- rhombohedral AuNa3S2 (R32): SG4 average volume per atom 29.7 Å³ per atom [measured: AuNa3S2 (R-3c): volume 23.31 Å³/atom (diffraction)]